Calculated properties

Compound & Space group & Functional & Remark & net magnetization [Bohr magnetons per atom] & experiment \\
\hline
β-pyrochlore Os$_2$RbO$_6$ & - & rev-vdW-DF2 & - & 0.00 & - \\
Ti$_2$Na$_2$Sb$_2$O & I4/mmm, No. 139 & vdW-DF3-opt2 & - & 0.00 & - \\
Zr5Ge3 & P63/mcm & BEEF-vdW & - & 0.00 & - \\
CoLuC$_2$ & Amm2, No. 38 & HSEsol & - & 0.00 & - \\
OsCa$_3$LiO$_6$ & R$\bar{3}$c, No. 167 & HSEsol & in its own antiferromagnetic order & 0.00 & - \\
C1b NiMnSb & - & rVV10 & - & 1.33 & saturation moment per atom = 1.28 μB (C1b) \\
Ti2AlC MAX phase & P63/mmc & BLYP & - & 0.00 & - \\
WTe2 & Pmn21 & DFT-PBE & - & 0.00 & - \\
orthorhombic FeLaO$_3$ & - & revPBE+D3 & in its own antiferromagnetic order & 0.00 & saturation moment per atom = 0.0088 μB (orthorhombic perovskite, single crystal, in a saturating field, weak ferromagnetic moment of canted antiferromagnet) \\
Co$_3$YB$_2$ & P6/mmm, No. 191 & r²SCAN+D4 & in its own antiferromagnetic order & 0.00 & - \\
inverse spinel Fe$_2$CuO$_4$ & Imma, No. 74 & DFT-PBE & - & 0.14 & Fe2CuO4 (spinel, Fd-3m): saturation moment per atom = 0.186 μB (from saturation magnetisation) \\
CdGdCsSe$_3$ & Cmcm, No. 63 & RPBE & in its own antiferromagnetic order & 0.00 & - \\
YbP & Fm-3m & rev-vdW-DF2 & - & 0.00 & - \\
magnetoplumbite (Fe$_{12}$PbO$_{19}$) & - & BLYP & - & 0.62 & saturation moment per atom = 0.625 μB (magnetoplumbite, crystal-oriented sample, extrapolated to 0 K and infinite field) \\
GdB$_6$ & Pm$\bar{3}$m, No. 221 & HSEsol & in its own antiferromagnetic order & 0.00 & - \\
Ni$_{12}$LaB$_6$ & Cmc2$_1$, No. 36 & rev-vdW-DF2 & - & 0.00 & - \\
LaNiO2 & P4/mmm & revTPSS & in its own antiferromagnetic order & 0.00 & - \\
YbAs & Fm-3m & optB88-vdW & - & 0.00 & - \\
double perovskite FeNaCs$_2$Cl$_6$ & Fm$\bar{3}$m, No. 225 & MS2 & in its own antiferromagnetic order & 0.00 & - \\
Co2B & I4/mcm & revPBE & - & 0.73 & saturation moment per atom = 0.507 μB (Al2Cu type, bulk magnetic measurements) \\
Cr$_2$K$_3$P$_3$S$_{12}$ & P2$_1$/c, No. 14 & DFT-HSE06 & it relaxed far from the starting structure; in its own antiferromagnetic order & 0.00 & - \\
terbium iron garnet (Fe$_5$Tb$_3$O$_{12}$) & - & LAK & 4f moments left out & 0.25 & saturation moment per atom = 0.91 μB (garnet, saturation moment at 0 K) \\
EuZn₂P₂ & P3̄m1, No. 164 & rVV10 & - & 1.40 & saturation moment per atom = 1.36 μB (trigonal CaAl2Si2-type, single crystal, 2 K, SQUID magnetisation isotherm) \\
shandite Sn$_2$Co$_3$S$_2$ & - & vdW-DF3-opt2 & - & 0.14 & saturation moment per atom = 0.1412 μB (single crystal, 50 K, saturation magnetisation from M-H loop) \\